Simulation summary

- MgHF (P4/nmm, tetragonal): r2SCAN density 2.605 g/cm³, mean distance to the nearest neighbour 2.090 Å, lattice constant a 3.437 Å, lattice constant c 4.781 Å, mean distance from the Mg site to its 8 nearest neighbours 2.093 Å
- PbBi2S4 (R-3m, rhombohedral), (0001) biaxial strain, ε = -3%: vdW-DF3-opt1 calculated smallest direct gap 0.910 eV
- Pb2Hf2ZrO8 (C2/m, monoclinic), under 5 GPa pressure: PBEsol calculated smallest direct gap 3.254 eV
- Ti3B2O (C2/m, monoclinic): PBEsol density of states within about 0.4 eV of the Fermi level 0.291 states/eV per atom
- Ir5Ni (Amm2, orthorhombic), under 2 GPa pressure: MACE-MPA-0 (machine-learned potential) volume 13.9 Å³/atom
- MnFe2Pd2Ni7 (Pmm2, orthorhombic), (001) biaxial strain, ε = -1.5%: PBEsol density of states within about 0.4 eV of the Fermi level 0.863 states/eV per atom, spin polarisation near the Fermi level -37.03 %, largest spin moment on one atom 3.301 μB, energy relative to the unstrained cell 4.450 meV/atom, mean in-plane stress, positive in tension -4.244 GPa
- Ni5In3 (Cmmm): N12 (remark: doubtful: it includes the strain energy of another functional's geometry) formation energy -0.18 eV/atom
- α-Zn3P2 (P42/nmc): HSE06 volume 18.6 Å³/atom; vs experiment: volume 18.59 Å³/atom (diffraction)
- Ca2N2Br (C2/c, monoclinic), (010) biaxial strain, ε = +0.5%: r2SCAN (remark: doubtful: the average over energy may be far from the value at the Fermi level itself, and can even change the other way) density of states within about 0.2 eV of the Fermi level 0.355 states/eV per atom
- ZnTl3AsSe4 (P1): PBEsol volume 28.1 Å³/atom
- SrMg2Hg2 (I4/mmm), +0.8% biaxial strain in the (100) plane: HISS volume 27.2 Å³/atom
- B4SbAsP2 (Pm, monoclinic), +1.5% shear deformation between [010] and [001]: TASK mean electron effective mass 0.29 m_e
- HfS2 (hafnium disulphide) (P-6m2, hexagonal): TASK onset of strong absorption (10 per μm) 2.515 eV, reflectance at 589 nm 23.26 %, refractive index at 193 nm 2.744, extinction coefficient at 193 nm 1.672; vs experiment: HfS2 (P-3m1): refractive index 2.49
- PbAg2GeO4 (I222, orthorhombic): HSE06 formation energy -0.93 eV/atom
- Ba3SnO5 (P-43m, cubic): MACE-MPA-0 (machine-learned potential) lowest optical phonon at the zone centre (negative if imaginary) 50.25 cm⁻¹
- In2MnZr2S6 (C2/m): HLE16 largest spin moment on one atom 4.517 μB